Computed values

MoCrO5S [No. 6], -1% biaxial strain in the (001) plane by DFT (LDA) (remark: doubtful: it relaxed to a cell whose proportions differ from the given one's by over 8%) → theoretical band gap 0.74 eV
Ru2MnPt3Ni2 [Cmmm] by LDA (VWN) → theoretical band gap 0.00 eV
VTaNbO6 [C2/m] by DFT-PBEsol → theoretical band gap 0.00 eV
Na2Cd3Te4 [P-43m] by rSCAN → theoretical band gap 1.31 eV
Zn4GeSiO8 [No. 82] by HSE06@PBE → theoretical band gap 4.25 eV
MnFe2CoNi8 [Pmm2], +1.2% uniaxial strain along [010] by RPBE → theoretical band gap 0.00 eV
SnSSe [Cc], -1.6% uniaxial strain along [010] by GLLB-SC → theoretical band gap 2.85 eV [experiment: SnSSe (alloy, P-3m1): band gap 1.59 eV (nanostructure, diffuse reflectance)]
TiS3 [No. 11], +0.75% biaxial strain in the (001) plane by PBE+D3(BJ) → theoretical band gap 0.29 eV [experiment: unstrained TiS3 (P21/m): band gap 1.3 eV]
KAlSTe [Pmm2], at 4.5 GPa by PBE+D4 → theoretical band gap 0.00 eV
Ba2ZrTiO6 [No. 123], at 2 GPa by DFT-PBEsol → theoretical band gap 1.86 eV [experiment: Ba2ZrTiO6 (alloy, Pm-3m) at ambient pressure: band gap 3.3 eV (diffuse reflectance)]
scheelite-type RbTcO4 by B3LYP → theoretical band gap 5.24 eV
CdMnS2 [No. 8], +1.2% uniaxial strain along [100] by DFT (LDA) → theoretical band gap 1.05 eV [experiment: unstrained Mn0.5Cd0.5S (alloy): optical gap 2.24 eV (powder, direct-gap plot, (αhν)^2, diffuse reflectance Tauc plot)]
MnFeNi [No. 156], -1.5% uniaxial strain along [0001] by optB88-vdW → theoretical band gap 0.00 eV
CuZr [No. 8], -1% biaxial strain in the (010) plane by DFT-PBEsol → theoretical band gap 0.00 eV
Ag2S [No. 225] by B3PW91 (remark: doubtful: the run may have ended in a false, metastable or unconverged electronic or spin state) → theoretical band gap 0.55 eV [experiment: Ag2S (α, P21/c): band gap 0.9 eV (bulk, approximate value)]
Ba2MnMoO6 [No. 225], +4.5% biaxial strain in the (001) plane by PBE+U → theoretical band gap 0.00 eV
SnSi4CGe4 [No. 160], at 6 GPa by DFT-PBE → theoretical band gap 0.00 eV
Mo2Se3Te [No. 156], +1.2% uniaxial strain along [11-20] by DFT-HSE06 → theoretical band gap 0.99 eV [experiment: Mo2Se3Te (alloy, P63/mmc): optical gap 1.42 eV (1 layer, photoluminescence peak)]
LuTaO4 [Pmn21], on the lattice of ScTaO4 by DFT-PBEsol (remark: doubtful) → theoretical band gap 4.38 eV
BaTiO2S [No. 25] by PBE0 (remark: doubtful: the step to a band edge, which was taken from another method's bands, may not hold here) → theoretical band gap 3.23 eV
cubic CsPbBr3, +4.5% shear strain between [110] and [001] by HSE06@PBE → theoretical band gap 1.91 eV
PtTiMo2Te8 [No. 25] by rVV10 → theoretical band gap 0.00 eV
In5AlP5As [P3m1], +1.6% uniaxial strain along [1-100] by DFT-r2SCAN → theoretical band gap 0.85 eV
Pb3Hf2S7 [I4/mmm] by r²SCANh → theoretical band gap 1.43 eV
CuAuRe2O8 [No. 82] by DFT-HSE06 → theoretical band gap 2.02 eV
LiCaAlP2 [Pmmm] by WC → theoretical band gap 0.00 eV
B3Sb2As [No. 44], +1.5% biaxial strain in the (001) plane by PBEsol+D3(BJ) → theoretical band gap 0.49 eV
Mg2SSe [No. 123], +0.75% uniaxial strain along [110] by DFT-PBEsol → theoretical band gap 2.09 eV
tetragonal PbTiO3 [No. 99] by PBE+U → theoretical band gap 1.98 eV
Cu2CdSnO4 [No. 164], at 20 GPa by DFT-r2SCAN → theoretical band gap 0.00 eV
WMoS2Te2 [No. 187], -0.5% biaxial strain in the (10-10) plane by rev-vdW-DF2 → theoretical band gap 0.00 eV
HfSiGe2 [No. 156] by DFT-PBE → theoretical band gap 0.00 eV